DFT results

With revTPSS, we obtain for rock-salt gallium nitride (Fm-3m, #225) a mean atomic volume of 10 Å³/atom. In experiments on GaN (P63mc), the volume is 11.52 Å³/atom (diffraction).
Calculations on lithium oxide (Pn-3m, #224) with rigid-ion Morse (force field) (remark: without LO-TO splitting) yield a maximum zone-center phonon frequency (no LO-TO splitting) of 966 cm-1. Experimentally, Li2O (antifluorite, Fm-3m) has a highest zone-centre phonon of 520 cm⁻¹ (powder, Raman spectroscopy).
Calculations on D022 vanadium trialuminide (I4/mmm, #139) with LDA yield an average Fermi velocity of 2.215 10⁵ m/s.
Calculations on MgAl2S2Se2 (R-3m, #166) with PBE+D3(BJ) yield a mh* (harmonic average over directions) of 0.969 m0, a shear modulus (VRH average) of 20.78 GPa, a Young's modulus E in the Hill approximation of 52.87 GPa, an elastic stiffness constant C11 of 97.45 GPa and an elastic stiffness constant C12 of 34.86 GPa.
With vdW-DF-C09, we obtain for Pt2S3Se (P3m1, #156) a mean atomic volume of 19 Å³/atom.
Calculations on Li2TaNbO6 (R-3, #148) (+1.2% biaxial strain in the (0001) plane) with PBE yield an E_strain of 2.060 meV/atom and a mean in-plane stress σ∥ (positive = tensile) of 2.827 GPa.
With PBEsol, we obtain for rock-salt barium sulfide a mean atomic volume of 32 Å³/atom. In experiments on it, the volume is 32.58 Å³/atom (diffraction).
Calculations on Pb2C (Imm2) (at 4 GPa) with WC yield a density of states within about 0.2 eV of the Fermi energy of 0.337 states/eV per atom.